formula	space group	system	functional	remark	result	observed
cubic perovskite TlNiF3	#221	(110) plane strained biaxially by -2%	DFT (r2SCAN)	doubtful: the result may have an error that comes from the set-up or the analysis	maximum site-projected spin moment 1.723 μB	-
wolframite-type MnMoO4	P2/c	-2.25% biaxial strain in the (001) plane, other dimensions held	hybrid DFT (HSE06)	-	maximum site-projected spin moment 4.452 μB	-
Sr2CaRuO6	#87	-	HSE12s	-	maximum site-projected spin moment 1.248 μB	-
Ce2HfN2S2	#139	-	hybrid DFT (HSE06)	-	maximum site-projected spin moment 0.977 μB	-
α-manganese(II) sulfate	-	(001)-plane biaxial strain: -3.6%, cell clamped out of plane	DFT (r2SCAN)	-	maximum site-projected spin moment 4.197 μB; elastic strain energy 19.62 meV atom⁻¹; average in-plane stress (tensile positive) -7.780 GPa	MnSO4 (Cmcm): ordered moment = 4.8 μB (for Mn, at 4.2 K, by neutron diffraction, on a polycrystal)
TlNiAlF6	P312	+3.6% biaxial strain in the (0001) plane	mTASK	-	maximum site-projected spin moment 1.824 μB	-
CdLa2MnO6	#148	-	DFT-PBEsol	-	maximum site-projected spin moment 2.508 μB	-
MnGeO2	P4/nmm	-	hybrid DFT (HSE06)	-	maximum site-projected spin moment 4.499 μB	-